How well do first-principles methods describe C12H6F4 (P-1)?

Volume: measured: 11.05 Å³/atom (150 K, diffraction) | calculated: r²SCAN+rVV10 10.23 Å³/atom